Within vdW-DF-cx, hexagonal BN (+2% uniaxial deformation along [1$\bar{1}$00], cell otherwise fixed) (remark: without LO-TO splitting) is found to have a top zone-centre optical mode of 1332 1/cm. In the lab, unstrained BN (hexagonal, AA' stacking, P63/mmc) shows a highest zone-centre phonon of 1367 cm⁻¹ (infrared spectroscopy). CsCl-type AlCo was studied in AM05 (remark: without LO-TO splitting), where its top zone-centre optical mode equals 346 1/cm. Within r²SCAN, a two-dimensional crystal of MoS$_{2}$ (remark: without LO-TO splitting) is found to have a top zone-centre optical mode of 468 1/cm. Within SevenNet-l3i5 (machine-learned potential), ordered Ga$_{0.5}$Al$_{0.5}$Sb [R3m] (-2.25% uniaxial deformation along [0001], cell otherwise fixed) (remark: without LO-TO splitting) is found to have a top zone-centre optical mode of 277 1/cm. Within GGA-PBEsol, BaBrI [F$\bar{4}$3m] (P = 4 GPa) (remark: without LO-TO splitting) is found to have a top zone-centre optical mode of 121 1/cm. Within DFT-LDA, SnCdS$_{2}$ [P4mm] (remark: without LO-TO splitting) is found to have a top zone-centre optical mode of 295 1/cm. ordered Al$_{0.5}$Ga$_{0.5}$BP$_{2}$ [P$\bar{4}$2m] was studied in DFT-LDA (remark: without LO-TO splitting), where its top zone-centre optical mode equals 684 1/cm. ordered Sc$_{0.5}$Ga$_{0.5}$N [R$\bar{3}$m] was studied in DFT-LDA (remark: without LO-TO splitting), where its top zone-centre optical mode equals 656 1/cm. Within GGA-PBEsol, TaP [P6$_{3}$/mmc] (P = 7.5 GPa) (remark: without LO-TO splitting) is found to have a top zone-centre optical mode of 452 1/cm. In experiments on TaP (I41md) at ambient pressure, the highest zone-centre phonon is 411 cm⁻¹ (single crystal, Raman at room temperature). Within GGA-PBE, ordered Cd$_{0.5}$Zn$_{0.5}$O [P3m1] (+4.5% equibiaxial strain in (0001), other strain components zero) (remark: without LO-TO splitting) is found to have a top zone-centre optical mode of 451 1/cm. Within GGA-PBEsol, a two-dimensional crystal of GaSbSe$_{3}$ (remark: without LO-TO splitting) is found to have a top zone-centre optical mode of 229 1/cm. Within DFT-LDA, AlCuPt$_{2}$ [P4/mmm] (uniaxial strain ∥ [001]: +1.2%) (remark: without LO-TO splitting) is found to have a top zone-centre optical mode of 269 1/cm. Within LAK, AlN [Fm-3m] (remark: without LO-TO splitting) is found to have a top zone-centre optical mode of 480 1/cm. Measurements on AlN (F-43m) find a highest zone-centre phonon of 646 cm⁻¹ (film, infrared spectroscopic ellipsometry). Na$_{2}$O [Pn$\bar{3}$m] (cell parameters taken from Ag$_{2}$O) was studied in GGA-PBE (remark: doubtful; without LO-TO splitting), where its top zone-centre optical mode equals 543 1/cm. Within MACE-MPA-0 (machine-learned potential), Hf$_{2}$ZrBa$_{3}$O$_{9}$ [P4/mmm] (remark: without LO-TO splitting) is found to have a top zone-centre optical mode of 736 1/cm. cubic Ag$_{2}$O [Pn$\bar{3}$m] was studied in GGA-PBEsol (remark: without LO-TO splitting), where its top zone-centre optical mode equals 562 1/cm. Experiment gives it a highest zone-centre phonon of 540 cm⁻¹ (powder, 300 K, far-infrared absorption). Within r²SCAN, a two-dimensional crystal of ordered Sn$_{0.5}$Si$_{0.5}$S$_{0.5}$Se$_{1.5}$ (remark: without LO-TO splitting) is found to have a top zone-centre optical mode of 420 1/cm. TaTi [Cmmm] (uniaxial strain ∥ [100]: -0.8%) was studied in EAM (force field) (remark: without LO-TO splitting), where its top zone-centre optical mode equals 244 1/cm. PtIrSi [Pm] was studied in MACE-MPA-0 (machine-learned potential) (remark: without LO-TO splitting), where its top zone-centre optical mode equals 410 1/cm. Within SevenNet-0 (machine-learned potential), ordered Zn$_{0.5}$Hg$_{0.5}$Se$_{0.5}$Te$_{0.5}$ [P3m1] (remark: without LO-TO splitting) is found to have a top zone-centre optical mode of 175 1/cm. Within GFN1-xTB (tight binding), Ti4GeC3 [P-43m] (remark: without LO-TO splitting) is found to have a top zone-centre optical mode of 583 1/cm. Within r²SCAN, alpha-Ge$_{3}$N$_{4}$ (-2.4% equibiaxial strain in (0001)) (remark: without LO-TO splitting) is found to have a top zone-centre optical mode of 932 1/cm. When unstrained Ge3N4 (Fd-3m) is measured, the highest zone-centre phonon is 856 cm⁻¹ (powder, Raman spectroscopy). Zr$_{3}$La$_{4}$O$_{12}$ [R$\bar{3}$] was studied in MACE-MPA-0 (machine-learned potential) (remark: without LO-TO splitting), where its top zone-centre optical mode equals 696 1/cm. Within PET-OMat-S (machine-learned potential), Co$_{9}$Ta$_{2}$Ti [P4/mmm] (remark: without LO-TO splitting) is found to have a top zone-centre optical mode of 275 1/cm. CsCl-type TiFe was studied in PET-OMat-S (machine-learned potential) (remark: without LO-TO splitting), where its top zone-centre optical mode equals 235 1/cm. Within GFN1-xTB (tight binding), CuPt-ordered Ga$_{0.5}$Al$_{0.5}$As (uniaxial strain ∥ [0001]: +1.5%) (remark: without LO-TO splitting) is found to have a top zone-centre optical mode of 319 1/cm. Within MACE-MPA-0 (machine-learned potential), ordered WGe$_{0.5}$Si$_{0.5}$O$_{4}$ [P3m1] (remark: without LO-TO splitting) is found to have a top zone-centre optical mode of 1050 1/cm. Ga$_{4}$Al$_{3}$As$_{7}$ [R3m] was studied in PET-MAD-S 1.6 (machine-learned potential) (remark: without LO-TO splitting), where its top zone-centre optical mode equals 382 1/cm. Within GGA-PBE, NbP [I4$_{1}$md] (remark: without LO-TO splitting) is found to have a top zone-centre optical mode of 381 1/cm. When it is measured, the highest zone-centre phonon is 391 cm⁻¹ (single crystal, Raman at room temperature). Within GGA-PBEsol, CsO [Immm] (uniaxial strain ∥ [001]: +2%) (remark: without LO-TO splitting) is found to have a top zone-centre optical mode of 834 1/cm. When unstrained CsO (Immm) is measured, the highest zone-centre phonon is 742.5 cm⁻¹ (powder, Raman). Within r²SCAN, SiPb [Fm-3m] (remark: without LO-TO splitting) is found to have a top zone-centre optical mode of 175 1/cm. ordered Si$_{0.5}$Ge$_{0.5}$ [Imm2] was studied in GGA-PBE (remark: without LO-TO splitting), where its top zone-centre optical mode equals 462 1/cm. As measured, Si0.5Ge0.5 (diamond-type random alloy, Fd-3m) has a highest zone-centre phonon of 490 cm⁻¹ (film, 300 K, Raman scattering).